Simulation summary

1. fcc Co: MACE-MPA-0 (machine-learned potential) average volume per atom 10.9 Å^3/atom; vs expt.: volume = 11.13 Å³/atom (diffraction)
2. ordered WGe0.75Si1.25 [Amm2]: PET-OMat-S (machine-learned potential) ΔEf -0.15 eV per atom
3. Ga2S2Te [I41md], chlorine incorporated on the tellurium sublattice, 1/6 substitution: LDA (remark: doubtful) net spin magnetic moment per cell 0.000 μ_B, maximum spin magnetic moment on a single atom 0.000 μ_B
4. ilmenite-type TiZnO3 [R-3], vanadium incorporated on the zinc sublattice, 1/14 substitution: AK13 net spin magnetic moment per cell 2.996 μ_B, maximum spin magnetic moment on a single atom 2.517 μ_B